Simulation summary

[DFT (LDA)] rutile VO2 (100) (P4_2/mnm), 9.1 Å thick film: average nearest-neighbor distance ⟨dNN⟩ = 1.821 angstrom, film thickness (nucleus to nucleus) = 8.736 angstrom, separation of the closest pair of atoms = 1.742 angstrom
[hybrid DFT (HSE06)] NaAgLi2Se2 (P-4m2): computed band gap = 2.21 eV
[RPBE] Ag2Al3 (C2/m), (001) surface, 5.0 Å film: density of electronic states g(E) within roughly 0.2 eV on either side of the Fermi level = 0.432 states/eV per atom
[DFT (r2SCAN)] β-LiAl, substitutional Zn impurity at the Al site, dopant: Zn, 6.25% (remark: doubtful): density of electronic states g(E) within roughly 0.4 eV on either side of the Fermi level = 0.103 states/eV per atom
[DFT-PBE] Pb2Si (010) (Imm2), 6.9 Å thick film (remark: doubtful: the cells may differ in a second way, such as a distortion that only some of them made, so their differences needn't come from the stated change): work function φ = 3.76 eV
[DFT-PBE] chalcopyrite AgGaS2 (110), 4.0 Å thick film (remark: doubtful: it includes the strain energy of another functional's geometry): surface formation energy = 0.24 J/m^2
[DFT-PBEsol] Sb4Se3Te3 (C2/m), (010) surface, 6.2 Å film: surface formation energy = 0.51 J/m^2
[DFT-PBE] PdNi (11-20) (P-6m2), 8.1 Å thick film: surface formation energy = 1.56 J/m^2
[DFT-PBEsol] NaTh3 (Pm-3m): ν_VRH = 0.296, polycrystalline longitudinal elastic wave velocity vl = 2.836 km s⁻¹, S-wave velocity of the polycrystalline material = 1.527 km s⁻¹, θD from elastic constants = 162.9 K
[DFT (r2SCAN)] InGaPAs (11-20) (P3m1), 8.1 Å thick film: ionization potential (IP) = 5.50 eV
[DFT (r2SCAN)] TiPtNiAl3 (Amm2), (010) surface, 5.8 Å film (remark: doubtful: it includes the strain energy of another functional's geometry): surface formation energy = 1.80 J/m^2
[DFT-PBEsol] TiMoAl6 (C2/m), neutral Al vacancy (next to 8 Al, 1 Mo and 3 Ti), 24-atom supercell, elemental reference states: defect formation enthalpy ΔHf = 2.32 eV
[DFT-PBEsol] wurtzite GaAs (P6_3mc), substitutional Fe impurity at the Ga site, dopant: Fe, 5.56%: net μ_spin per cell = 3.002 Bohr magnetons, largest local spin magnetic moment μ_spin = 2.536 Bohr magnetons
[HSE06@PBE] GaAl3N4 (11-20) (P3m1), 6.3 Å thick film: ionization potential (IP) = 6.72 eV
[PBEsol+U] MgZnO2 (P-4m2): highest Γ-point phonon frequency of the simulation cell = 537.9 cm⁻¹, formation energy referenced to the F-43m phases of ZnO and MgO = -13.66 meV atom⁻¹
[PBE+D3(BJ)] MgCd2ZnS4 (P3m1), neutral Zn vacancy, supercell size: 32 atoms: net μ_spin per cell = 1.971 Bohr magnetons, largest local spin magnetic moment μ_spin = 0.282 Bohr magnetons
[DFT (LDA)] HfB2 (P-3m1), neutral N interstitial, 54-atom cell: density of electronic states g(E) within roughly 0.4 eV on either side of the Fermi level = 0.122 states/eV per atom
[DFT (r2SCAN)] In2TeSe (P4/mmm): V/N = 27.8 Å³ per atom
[rSCAN] YSc2AlN4 (R3m), neutral Y vacancy, supercell size: 32 atoms: computed largest energy gap near the Fermi level = 0.922 eV, computed energy gap between occupied and unoccupied states = 0.000 eV
[DFT-PBE] Cu2GeSe4 (101) (I-42m), 14.3 Å thick film (remark: doubtful: it includes the strain energy of another functional's geometry): surface formation energy = 0.31 J/m^2
[DFT-PBE] GeSiO4 (001) (P2/c), 4.7 Å thick film: computed band gap = 3.57 eV
[rev-vdW-DF2] 3R-MoTe2 (R3m), sheet, 2 layers: computed smallest valence-to-conduction band gap at the same k-point = 1.020 eV [experiment: bulk MoTe2 (P63/mmc): smallest direct gap = 1.06 eV (spectroscopic ellipsometry)]
[DFT (LDA)] CrBr3 (R-3), ultrathin sheet, N = 2 layers: ionization potential (IP) = 6.25 eV
[r2SCAN+rVV10] H4MgCdO4 (C2/m): formation enthalpy = -1.53 eV atom⁻¹